Simulation summary

Within DFT-r2SCAN, ZnBeTe₂ (zinc beryllium telluride) [I4̄2d, #122] (temperature: 300) is found to have a maximum directional lattice thermal conductivity at 300 K from the Boltzmann transport equation with r2SCAN of 16.28 W/mK, an isotropic average of the lattice thermal conductivity tensor at 300 K without isotopic disorder (phonon Boltzmann equation, r2SCAN meta-GGA) of 16.87 W/mK, a four-phonon contribution to the total scattering rate of heat-carrying phonons at 300 K (BTE, r2SCAN) of 9.2 %, a r2SCAN BTE mean free path Λ_50 at 50% thermal conductivity accumulation at 300 K of 181.2 nm, a phononic thermal conductivity κ_ph parallel to the crystallographic a axis at 300 K from the BTE at the r2SCAN level of 16.28 W/mK and a BTE-calculated b-direction phonon thermal conductivity κ_ph at 300 K in r2SCAN of 16.28 W/mK.
The (001) surface plane of ErNi₂P₂ (erbium nickel phosphide) [I4/mmm, #139] (spin-unpolarized) was studied in DFT-r2SCAN, where its electron work function equals 2.88 eV.
Zr₆NiSb₂ (zirconium nickel antimonide) [P6̄2m, #189] was studied in DFT-r2SCAN, where its atomic volume equals 21.4 Å3/atom.
RbCO₂N₄ [P1̄, #2] was studied in a calculation of effective masses (r2SCAN on HSE06's structure, without spin-orbit coupling), where its energy separation to the next conduction band at the CBM equals 1.00 eV, its closest approach in energy of the top valence band to the next lower band around the VBM equals 0.36 eV, its m_h* along the lightest direction equals 9.36 mₑ, its depth of the highest opposite-spin valence state below the valence band maximum equals 0.00 eV and its energy separation between the highest and second-highest valence bands at the VBM k-point equals 0.41 eV.
Within DFT-r2SCAN, the (110) surface of Ga2SnTe [I-42d] is found to have an ionisation energy of 4.64 eV.
Within DFT-HSE06, MgZrO3 [R-3] is found to have a calculated minimum direct energy gap of 6.25 eV and a calculated band gap including spin-orbit coupling of 6.23 eV.
Within DFT-r2SCAN, rock-salt lithium hydride is found to have an atomic volume of 8.0 Å3/atom. Measurements on LiH (Fm-3m) find a volume of 8.45 Å³/atom (diffraction).
Mg₄Mo₂O₉ (magnesium molybdenum oxide) [C2/c, #15] was studied in DFT-HSE06 (remark: the magnetic order is undecided), where its largest atom-resolved magnetic moment equals 0.46 Bohr magnetons, its μ_0M_s equals 0.15 T and its energy by which FM order is favored over the best competing order equals 0.0 meV per magnetic atom.
SnMo₂O₈ (tin molybdenum oxide) [P2/c, #13] was studied in DFT-HSE06, where its E_f equals -1.76 eV per atom.
Within DFT-r2SCAN, A15 Nb₃Bi is found to have a G-modulus of 70 GPa and an elastic modulus of 184 GPa.
Hf₃InN (hafnium indium nitride) [Cmcm, #63] was studied in DFT-r2SCAN, where its intrinsic resistivity at 300 K equals 30.4 μΩ·cm.
Within r2SCAN+rVV10, sodium yttrium sulfide (NaYS₂) [R3̄m, #166] is found to have a total magnetic moment per atom of 0.00 μB per atom.
SrTe₃O₈ [P4₂/m, #84] was studied in DFT-r2SCAN, where its E_f equals -1.53 eV per atom.
Within Boltzmann equation in r2SCAN, with Ti's mass set to 178.5, Cu₂TiSe₃ (copper titanium selenide) [C2/m, #12] (temperature: 300, mass of: Ti, mass: 178.5) is found to have an orientation-averaged phonon thermal conductivity at 300 K from the Boltzmann transport equation using r²SCAN and a modified mass for one element of 2.20 W/mK, a lattice thermal conductivity along the most conductive direction at 300 K (BTE, r2SCAN, atomic mass of one element changed) of 2.80 W/mK, a r2SCAN BTE phonon thermal conductivity κ_ph in the direction of poorest heat conduction at 300 K, with one element assigned a different mass of 1.41 W/mK, a r2SCAN-BTE phonon thermal conductivity anisotropy factor (highest/lowest direction) at 300 K after changing the atomic mass of one element of 1.99, a r2SCAN BTE isotope-pure κ_ph at T = 300 K, averaged over directions, with one element assigned a different mass of 2.21 W/mK and an average phonon linewidth-to-frequency ratio at 300 K from the r2SCAN Boltzmann transport equation with the mass of one element modified of 3.66 %.
Within full matrix elements in PBEsol, on HSE06's bands, Cd₃Te₂S [Imm2, #44] (carriers: holes) is found to have a hole mobility μ_h (full matrix elements) of 100 cm² V⁻¹ s⁻¹.
Within DFT-r2SCAN, Ba₂SiTe₄ [P2₁, #4] is found to have an E_f of -1.29 eV per atom.